{"formula": "Mg2SeS", "sg": "P-4m2", "xc": "r²SCAN", "largest coupling of a longitudinal thickness vibration [%]": 1.7, "largest longitudinal piezoelectric strain coefficient [pC/N]": 5.3, "largest longitudinal piezoelectric stress coefficient [C/m²]": 0.30, "largest transverse coefficient e31,f of a clamped film [C/m²]": 0.27, "largest longitudinal piezoelectric voltage coefficient [mV m/N]": 88.0, "largest harvesting figure e31,f²/ε [GPa]": 1.2}
{"formula": "Cu2PdWSe4", "sg": "P-42m", "case": "temperature: 300, bands: hse06, carriers: electrons, doping: 19", "xc": "perturbation theory (r2SCAN)", "electronic permittivity, as AMSET was given it": 8.2}
{"formula": "Ca₃Rh(CN)₃", "sg": "P6₃/m, #176", "xc": "HSE", "computed least direct gap [eV]": 1.67}
{"formula": "Bi₇Ni₂I₄", "sg": "C2/m, #12", "xc": "r2SCAN+rVV10", "spin polarisation of the current, negative for the minority spin [%]": 0.0, "root-mean-square Fermi velocity [10⁵ m/s]": 5.59, "lowest plasma frequency of any direction [eV]": 0.35, "resistivity times mean free path [10⁻¹⁶ Ω m²]": 58.8, "resistivity times mean free path, along the best axis [10⁻¹⁶ Ω m²]": 22.1, "highest plasma frequency of any direction [eV]": 3.66}
{"formula": "MoS₂", "sg": "P6₃/mmc, #194", "xc": "LDA", "remark": "without LO-TO splitting", "highest zone-center phonon [cm-1]": 475, "experiment": "highest zone-centre phonon 470 cm⁻¹ (300 K, infrared reflectivity)"}
{"formula": "LiNbO3-type ZnSnO₃", "sg": "R3c, #161", "xc": "an optimally tuned hybrid with spin-orbit coupling", "computed band gap [eV]": 3.8, "experiment": "band gap 3.4 eV"}
{"formula": "Pb₄ZrTi₃O₁₂", "sg": "I4mm, #107", "xc": "HSE", "volume [Å³/atom]": 14}
{"formula": "CsBaScBr6", "sg": "P21", "xc": "DD-r2SCANH with spin-orbit coupling", "computed band gap [eV]": 5.9}
{"formula": "TbNi₂CuSi₆", "sg": "P4/nmm, #129", "xc": "r²SCAN", "formation energy [eV/atom]": -0.4}
{"formula": "Pt₄ZnGaSi", "sg": "P4/mmm, #123", "xc": "GGA-PBEsol", "magnetic moment [μB/atom]": 0.0}
{"formula": "Mo2CH", "sg": "P63/mmc", "xc": "r²SCAN", "formation energy [eV/atom]": 0.1}
{"formula": "LiCaCd", "sg": "Imma, #74", "xc": "r²SCAN", "share of sunlight that a flat surface absorbs [%]": 21, "plasmonic quality −ε1/ε2 at 633 nm": 1.73, "reflectance at 633 nm [%]": 77, "transmittance of daylight through a film 10 nm thick [%]": 51, "contrast of the reflectance between polarisations at 633 nm [points]": 16, "ratio of the second-greatest to the greatest of the three principal plasma energies": 0.72}